Formula & Space group & System & Functional & Remark & Result & lab value \\
\hline
Ga$_{8}$Ag$_{3}$CuV$_{2}$Zr$_{2}$ & Fmm2, orthorhombic & - & r²SCAN+D3(BJ)-ATM & doubtful: it includes the strain energy of another functional's geometry & heat of formation -0.2 eV/atom & - \\
Ba3Au8Sn3 & P-1 & As substituting for Sn (5-fold site), 1 in 6 & r2SCAN meta-GGA & - & a 4.727 Å; length of lattice vector b 9.340 Å; c-axis length 9.359 Å; change in average atomic volume -0.840 % & - \\
β-selenium(IV) oxide & - & hydrogen at the oxygen position ($\mathrm{H_{O}}$) (site 3 of 3), site fraction 1/16 & rVV10 & - & total spin magnetic moment of the cell 1 Bohr magnetons; maximum site-projected spin moment 0.184 Bohr magnetons & - \\
Ta3Pt & Pm-3n & - & HSE06 hybrid DFT & - & heat of formation -0.5 eV/atom & - \\
CuZrGeAs(100) & P4/nmm, tetragonal & 5.5 Å thick & PET-OMat-S (machine-learned potential) & - & surface energy σ 1.4 J m⁻² & - \\
Al$_{2}$GaP$_{2}$As & I$\bar{4}$m2, tetragonal & - & DFT (PBEsol) & - & Hill shear modulus 45.41 GPa; modulus of elasticity (Hill average) 114.8 GPa; elastic stiffness coefficient c$_{11}$ 150.9 GPa; elastic stiffness coefficient c$_{12}$ 32.08 GPa & - \\
Y$_{6}$P$_{2}$Sb$_{3}$As & Cm, monoclinic & - & HSE06 hybrid DFT & - & density of states within about 0.4 eV of the Fermi energy 0.113 states/eV per atom; mixing energy relative to Y$_{3}$PSb$_{2}$ and Y$_{3}$PAs$_{2}$ in the P$\bar{3}$m1 structure 10.62 meV/atom & - \\
In$_{3}$Ti$_{3}$Sc(0001) & P6$_{3}$/m, hexagonal & 11.7 Å thick & r2SCAN meta-GGA & - & surface energy σ 1.3 J m⁻² & - \\
InCaF$_{6}$(001) & Fm$\bar{3}$m, cubic & 12.9 Å thick & HSE06 hybrid DFT & doubtful: it includes the strain energy of another functional's geometry & surface energy σ 0.3 J m⁻² & - \\
InAg$_{2}$BS$_{4}$ & I$\bar{4}$, tetragonal & - & r2SCAN meta-GGA & - & heat of formation -0.5 eV/atom & - \\
La$_{2}$I$_{5}$ & P2$_{1}$/m, monoclinic & - & MACE-MPA-0 (machine-learned potential) & doubtful: it relaxed to a cell whose proportions differ from the given one's by over 8% & volume 46 Å3/atom & volume 39.52 Å³/atom (293 K, diffraction) \\
Ga$_{4}$InAs$_{2}$Sb$_{3}$ & R3m, rhombohedral & phosphorus at the antimony position ($\mathrm{P_{Sb}}$) (site 3 of 3), site fraction 1/9 & r2SCAN meta-GGA & - & density of states within about 0.4 eV of the Fermi energy 0.031 states/eV per atom & - \\
Zn$_{3}$Mg$_{3}$S$_{5}$Se & Cm, monoclinic & - & DFT (PBEsol) & - & softest optical mode frequency at q = 0 (negative if unstable) 67.25 cm-1 & - \\
Mn4AlC2As & P-6m2 & Si substituting for C, 1 in 8 & r2SCAN meta-GGA & - & density of states within about 0.4 eV of the Fermi energy 0.431 states/eV per atom; electron spin polarization in an energy window around E$_{F}$ -19.99 %; total spin magnetic moment of the cell 32.29 Bohr magnetons; maximum site-projected spin moment 2.473 Bohr magnetons & - \\
Ga4Al4Se7S & P3m1 & - & DFT-LDA & - & calculated max. energy gap near E$_{F}$ 0.913 eV; calculated energy gap between occupied and unoccupied states 0.913 eV & - \\
Ti2NbGe2 & P4/mbm & (100) surface, 13.6 Å film & BEEF-vdW & - & density of states within about 0.2 eV of the Fermi energy 0.829 states/eV per atom & - \\